Computed values

We ran r2SCAN+D3(BJ) on triclinic BiSe2 [P-1, triclinic] (under 1 GPa pressure) and found that its calculated smallest direct gap is 0.800 eV. We ran GW (G₀W₀@r2SCAN) on monoclinic SiF4 [C2/c, monoclinic] (cell parameters taken from GeF4) and found that its calculated smallest direct gap is 13.21 eV. We ran HSE06+D3 on triclinic C14H14Cl2HgN2O [P-1, triclinic] and found that its calculated smallest direct gap is 3.051 eV. We ran HSE06 on GaAl4N2P3 [R3m] (-1.6% biaxial strain in the (10-10) plane) and found that its calculated smallest direct gap is 0.493 eV. When monoclinic RbUO3Cl [P2_1/m, monoclinic] (uniaxial strain ∥ [100]: +1%) is calculated with HSE06, the calculated smallest direct gap is 3.836 eV. We ran DD-r2SCANH on ScAl3N4 [R3m] and found that its calculated smallest direct gap is 5.110 eV. When tetragonal Li2CdSiTe4 [I-42m, tetragonal] is calculated with HSE06, the calculated smallest direct gap is 2.117 eV. We ran HISS on hcp Ar [P6_3/mmc, hexagonal] and found that its calculated smallest direct gap is 11.08 eV. When Ar (fcc, Fm-3m) is measured, the band gap is 14.19 eV. When cubic ZnO2 (uniaxial strain ∥ [111]: -3%) is calculated with HSE06, the calculated smallest direct gap is 4.617 eV, the energy relative to the unstrained cell is 5.526 meV/atom and the uniaxial stress, positive in tension is -5.655 GPa. When orthorhombic CdPb3Zn2O6 [Cmm2, orthorhombic] is calculated with evGW@r2SCAN, the calculated smallest direct gap is 2.495 eV. When monoclinic Ag2Al2S3Te [C2, monoclinic] (uniaxial strain ∥ [001]: +1.6%) is calculated with HSE06, the calculated smallest direct gap is 2.662 eV, the energy relative to the unstrained cell is 0.721 meV/atom and the uniaxial stress, positive in tension is 0.634 GPa. When orthorhombic BaSn3S4 [Cmmm, orthorhombic] is calculated with HSEsol, the calculated smallest direct gap is 0.312 eV. We ran HISS on K3Li2Nb5O15 [P4/mbm] (+1.5% biaxial strain in the (110) plane) and found that its calculated smallest direct gap is 4.225 eV. When unstrained K3Li2Nb5O15 (P4bm) is measured, the band gap is 3.2 eV (298 K). When CsLaCdS3 [Cmcm] is calculated with GGA-PBEsol, the calculated smallest direct gap is 2.559 eV. When monoclinic As4Te3S3 [Cm, monoclinic] (+2.4% (001) biaxial strain, out-of-plane dimension fixed) is calculated with rev-vdW-DF2, the calculated smallest direct gap is 0.734 eV. When tetragonal AgCuZnSiTe4 [I-4, tetragonal] is calculated with HSE06, the calculated smallest direct gap is 1.005 eV. We ran HSE06@PBE on rhombohedral In6WO12 [R-3, rhombohedral] (uniaxial strain ∥ [0001]: +1.2%) and found that its calculated smallest direct gap is 3.611 eV. We ran GGA-PBEsol on monoclinic Lu2Si2O7 [C2/m, monoclinic] and found that its calculated smallest direct gap is 4.646 eV. As measured, it has an optical gap of 7.15 eV (10 K, exciton peak in synchrotron VUV luminescence excitation). When CN6O [Pnma] (at 2 GPa) is calculated with HSE06+D3(BJ), the calculated smallest direct gap is 4.699 eV and the median energy of the optical transitions is 7.760 eV. When orthorhombic CO2 [Pnma, orthorhombic] (under 1 GPa pressure) is calculated with HSE06+D3, the calculated smallest direct gap is 8.549 eV and the hole mass (harmonic mean over directions) is 3.552 m_e. When tetragonal GaSe [I4/mmm, tetragonal] is calculated with M06-SX (remark: doubtful), the calculated smallest direct gap is 1.941 eV. Experiment gives GaSe (ε, P-6m2) a smallest direct gap of 2.13 eV (single crystal, 4.2 K, magneto-optical absorption). When cubic perovskite SrTiO3 (+3% [001]/[110] shear strain) is calculated with GGA-PBEsol, the calculated smallest direct gap is 2.031 eV. When unstrained SrTiO3 (cubic perovskite, Pm-3m) is measured, the smallest direct gap is 3.75 eV (Γ-Γ). We ran MS-B86bl on tetragonal HfZrN2O [I4mm, tetragonal] and found that its calculated smallest direct gap is 2.263 eV. When tetragonal CuScS2 [P-4m2, tetragonal] is calculated with vdW-DF2, the calculated smallest direct gap is 1.838 eV. In experiments on CuScS2 (P3m1), the smallest direct gap is 2.3 eV (optical absorption). We ran M08-HX on monoclinic Cd4Hg2SeTe5 [Cm, monoclinic] and found that its calculated smallest direct gap is 3.107 eV. We ran GW (G₀W₀@PBEsol) on KSnAs [P63mc] (-2% biaxial strain in the (10-10) plane) and found that its calculated smallest direct gap is 0.539 eV. We ran r2SCANh on tetragonal AuInS2 [P4_2/m, tetragonal] (-0.5% isotropic strain within the (001) plane) and found that its calculated smallest direct gap is 4.111 eV. When BaScLiSSe2 [Cmcm] is calculated with HSE06, the calculated smallest direct gap is 2.436 eV. When ZnSiO3 ilmenite (+2% (10-10) biaxial strain, out-of-plane dimension fixed) is calculated with HSE12, the calculated smallest direct gap is 6.141 eV. We ran r2SCANh on monoclinic Pb3STeSe [C2/m, monoclinic] (+1.2% isotropic strain within the (100) plane) and found that its calculated smallest direct gap is 1.110 eV, its energy relative to the unstrained cell is 1.703 meV/atom and its mean in-plane stress, positive in tension is 0.749 GPa. When monoclinic Mg3SnSi2O8 [C2/m, monoclinic] (-2% isotropic strain within the (100) plane) is calculated with GW (G₀W₀@HSE06), the calculated smallest direct gap is 4.460 eV. When orthorhombic Ge3Si [Imm2, orthorhombic] is calculated with HSEsol, the calculated smallest direct gap is 0.644 eV.